| Crystal | Space group | System | Theory | Remark | Result | measured |
|---|---|---|---|---|---|---|
| CsRbLa2O4 | P-6m2 | +1.5% biaxial strain in the (0001) plane | TM | - | volume 20.6 Å³ per atom | - |
| CaTeF$_{6}$ | Fm$\bar{3}$m | - | BEEF-vdW | doubtful: it includes the strain energy of another functional's geometry | formation energy -2.87 eV per atom | - |
| CdZn$_{5}$S$_{4}$Te$_{2}$ | P3m1 | - | HSE06 | - | calculated smallest direct gap 0.475 eV | - |
| Ga$_{3}$Al$_{2}$AsP$_{4}$ | Imm2 | - | r2SCAN | - | volume 20.8 Å³ per atom | - |
| Mn$_{2}$FeSi | Pmmm | - | PBEsol | doubtful | Poisson's ratio (Hill average) 0.271; longitudinal speed of sound in a polycrystal 7.348 km/s; transverse speed of sound in a polycrystal 4.117 km/s; elastic Debye temperature 620.6 K | - |
| CdIn$_{2}$SiO$_{6}$ | R3 | - | r²SCAN+D4 | - | static dielectric constant 13.4 | - |
| Rb$_{4}$HClBr$_{2}$ | P2/m | - | r2SCAN | - | lowest optical phonon at the zone centre (negative if imaginary) 35.32 cm⁻¹; mean electronic relative permittivity 2.417; long-wavelength refractive index (mean over directions) 1.555 | - |
| BaCu$_{2}$InS$_{4}$ | I222 | - | HSE06 | - | volume 22.4 Å³ per atom | - |
| Ca$_{2}$BaTe$_{3}$ | P$\bar{3}$m1 | - | PBEsol | - | elastic constant C13 27.14 GPa; elastic constant C33 59.25 GPa; elastic constant C44 29.92 GPa; Poisson's ratio (Hill average) 0.256; longitudinal speed of sound in a polycrystal 3.719 km/s; transverse speed of sound in a polycrystal 2.131 km/s | - |
| 2H-YCuO$_{2}$ | - | (0001)-plane biaxial strain: +0.5% | r2SCAN | - | lowest optical phonon at the zone centre (negative if imaginary) 38.28 cm⁻¹; mean electronic relative permittivity 4.628; long-wavelength refractive index (mean over directions) 2.151; birefringence (extraordinary less ordinary index) -0.158 | - |
| As$_{3}$P | P$\bar{1}$ | - | HSE06+D3(BJ) | doubtful: it includes the strain energy of another functional's geometry | energy of mixing from P and As in the Cmce structure 26.60 meV/atom | - |
| Mg$_{2}$ScZrAu$_{2}$Cu$_{2}$ | P$\bar{4}$m2 | - | vdW-DF3-opt1 | - | density of states within about 0.2 eV of the Fermi level 0.607 states/eV per atom | - |
| C$_{3}$Ge$_{2}$Si | Imm2 | - | HSE06 | - | electron effective mass 0.36 electron masses | - |
| tetragonal TiIr | - | - | r2SCAN | - | volume 14.9 Å³ per atom | volume = 14.74 Å³/atom (diffraction) |
| zinc-blende BeS | F-43m | +2% uniaxial strain along [001] | PBEsol on HSE06 bands + spin-orbit coupling | - | electron mobility at 300 K (mean over directions) 519.1 cm²/(V s); electron mobility at 300 K (along the stress) 653.4 cm²/(V s); electron mobility at 300 K (across the stress, on average) 451.9 cm²/(V s); hole mobility at 300 K (mean over directions) 163.7 cm²/(V s); hole mobility at 300 K (along the stress) 166.3 cm²/(V s); hole mobility at 300 K (across the stress, on average) 162.3 cm²/(V s) | - |
| WInAlO₆ | P312, no. 149 | - | HSE06 | - | density 7.454 g/cm³; mean distance to the nearest neighbour 1.945 Å; lattice constant a 4.989 Å; lattice constant c 4.358 Å; mean distance from Al to its 6 nearest neighbours 1.926 Å; mean distance from In to its 6 nearest neighbours 2.129 Å | - |
| PtZnAg$_{2}$ | P4mm | - | PBEsol | - | resistivity times mean free path, ρλ (mean over directions) 10.34 10⁻¹⁶ Ω m²; resistivity times mean free path, ρλ (in the basal plane) 10.37 10⁻¹⁶ Ω m²; resistivity times mean free path, ρλ (along c) 10.29 10⁻¹⁶ Ω m²; Poisson's ratio (Hill average) 0.355; longitudinal speed of sound in a polycrystal 4.024 km/s; transverse speed of sound in a polycrystal 1.906 km/s | - |
| W$_{2}$Ti$_{2}$S$_{7}$Se | P3m1 | (0001) in-plane biaxial strain of +3%, no out-of-plane cell relaxation | LDA | - | calculated band gap 0.00 eV | - |
| Na$_{2}$OsZnC$_{6}$N$_{6}$ | Fm$\bar{3}$m | - | r2SCAN | - | onset of strong absorption (10 per μm) 4.905 eV; reflectance at 589 nm 8.644 %; refractive index at 589 nm 1.833; extinction coefficient at 589 nm 0.000; refractive index at 193 nm 1.205; extinction coefficient at 193 nm 0.783 | - |
| Lu10CuAu | I4/mmm | +2.4% uniaxial strain along [001] | vdW-DF-C09 | - | calculated band gap 0.00 eV | - |
| Sr$_{2}$ZnBi$_{2}$ | Cmc2$_{1}$ | - | HSE06 | - | density 6.398 g/cm³; mean distance to the nearest neighbour 3.063 Å; lattice constant a 4.781 Å; lattice constant b 17.84 Å; lattice constant c 8.014 Å; mean distance from Zn to its 4 nearest neighbours 2.905 Å | - |
| Zr$_{4}$WCr | P4/mmm | - | HSE06 | - | lowest optical phonon at the zone centre (negative if imaginary) 49.24 cm⁻¹ | - |
| Nb$_{3}$Cu$_{2}$ | I4/mmm | - | SevenNet-0 (machine-learned potential) | doubtful: it relaxed to a cell whose proportions differ from the given one's by over 8% | lowest optical phonon at the zone centre (negative if imaginary) 89.76 cm⁻¹ | - |
| AuGeTe$_{4}$ | C2/m | (010) in-plane biaxial strain of +2.4%, no out-of-plane cell relaxation | PBEsol | without LO-TO splitting | highest zone-center phonon 150 cm⁻¹ | - |